Simulation summary

Au3Cu in #221, W substituting for Au, on 1 of 24 sublattice sites by DFT-PBEsol → substitutional energy 2.05 eV
HfZrSi4 in P-1 by vdW-DF2 → formation energy per atom -0.29 eV/atom
Pd2Au5AgHg in #8 by DFT-PBEsol → mean atomic volume 16.7 Å^3/atom
In5GaSe4S2 in #156, Cl substituting for S (site 2 of 2), on 1 of 6 sublattice sites by r2SCAN+D3(BJ) → substitutional energy 0.93 eV
SrB2C2(101) surface in #140, 8.9 Å thick film by WC → ionisation energy 3.53 eV
CsBH4(001) surface in #216, 14.4 Å thick film by DFT-HSE06 → geometric slab thickness excluding atomic radii 12.43 Å, shortest interatomic contact 1.227 Å
Ga4Al4NP7 in #1, Cd substituting for Ga (site 1 of 4), on 1 of 8 sublattice sites by DFT-HSE06 → calculated largest gap near EF 0.570 eV, calculated electronic gap between occupied and empty levels 0.000 eV
In2GaAl2N5 in F222 by DFT-PBEsol (remark: doubtful: it relaxed to a cell whose proportions differ from the given one's by over 8%) → mean atomic volume 12.5 Å^3/atom
Ca2PdZn4Si3 in P-4m2, Na substituting for Ca, 1 in 8 by DFT-r2SCAN → DOS within ~0.4 eV of EF 0.306 states/eV per atom
HgS(100) surface in #59, 8.4 Å thick film by DFT-HSE06 → CBM depth below vacuum 4.69 eV
ZrSe5 in #63 by PET-OMAD-S+D3(BJ) (machine-learned potential) → formation energy per atom -0.69 eV/atom
Fe5Sn in C2/m, (010) surface, 8.2 Å film by DFT-HSE06 → calculated energy gap 0.00 eV
Sc3Sb2Te in #15 by DFT-r2SCAN → formation energy per atom -1.22 eV/atom
MgMnCr4Se8 in F-43m by SCAN → max. atomic spin moment ms 4.356 μ_B
KFeCl4 in P21/c by r2SCAN+rVV10 → mh* (harmonic average over directions) 2.328 m0, max. atomic spin moment ms 3.899 μ_B
CaNbVO6 in Cm by DFT-r2SCAN (remark: doubtful) → mh* (harmonic average over directions) 4.158 m0
PtSeTe in #11 by DFT-PBEsol → DOS within ~0.2 eV of EF 0.352 states/eV per atom
Pd3Cu3In2 in #47, Sn substituting for In, on 1 of 8 sublattice sites by BEEF-vdW → substitutional energy 0.12 eV
OsSi2 in #64 by r2SCAN+rVV10 (remark: doubtful: it includes the strain energy of another functional's geometry) → formation energy per atom -0.48 eV/atom [measured: formation enthalpy = -24.6 kcal/mol, or -0.356 eV/atom (298 K)]
Ta2W3C5 in #187, neutral W on the Ta site, pure-element reservoirs, 40-atom supercell by DFT-HSE06 (remark: doubtful: it includes the strain energy of another functional's geometry) → E_f 0.09 eV
Zn2BiVO6 in P-1, Ti substituting for Bi, 1 in 4 by r2SCAN+rVV10 (remark: doubtful) → calculated largest gap near EF 2.042 eV [measured: undoped Zn2BiVO6 (P-1): band gap = 2.4 eV (powder, diffuse reflectance)]
SrZrP2O8 in #2, Y substituting for Zr, on 1 of 4 sublattice sites by DFT-r2SCAN → calculated largest gap near EF 4.557 eV, calculated electronic gap between occupied and empty levels 0.108 eV
Ni9Zn2Sb in #123, neutral vacant Zn site, supercell size: 48 atoms by r2SCAN+rVV10 → DOS within ~0.4 eV of EF 0.788 states/eV per atom, spin polarization near the Fermi level -49.49 %, net spin magnetization integrated over the cell 13.06 μ_B, max. atomic spin moment ms 0.630 μ_B
Na2AuCoO4 in Amm2 by DFT-PBEsol (remark: not the ground state; without LO-TO splitting) → highest-frequency Γ mode without LO–TO splitting 637 cm^-1
Ta2Se3 in P21/m by HSE12 → DOS within ~0.2 eV of EF 0.288 states/eV per atom
Pb2Sn4S3Se3 in #156, neutral vacant S site (site 2 of 3), pure-element reservoirs, 36-atom supercell by SOGGA (remark: doubtful: it includes the strain energy of another functional's geometry) → E_f 2.09 eV
SrPtO3(11-20) surface in #148, 11.1 Å thick film by HSEsol+SOC → calculated direct band gap 2.113 eV
BaPd2Al in #166, neutral Pd on the Al site, supercell size: 52 atoms by DFT-r2SCAN → average outward displacement of the defect's nearest neighbors 0.076 Å, greatest distance moved by any host atom 0.105 Å
La2Ru2GeSi in #99 by r2SCAN+SOC → DOS within ~0.4 eV of EF 0.655 states/eV per atom
Ba2AuCu in #26, Zn substituting for Au, on 1 of 8 sublattice sites by HSE03 → DOS within ~0.4 eV of EF 0.593 states/eV per atom
Y2ScGa2 in #127 by DFT-PBEsol → unit-cell edge length a 7.393 Å, cell parameter along the c axis 4.213 Å
MnFe4Ni2Ga in #38 by PET-OMat-S (machine-learned potential) → mean atomic volume 11.6 Å^3/atom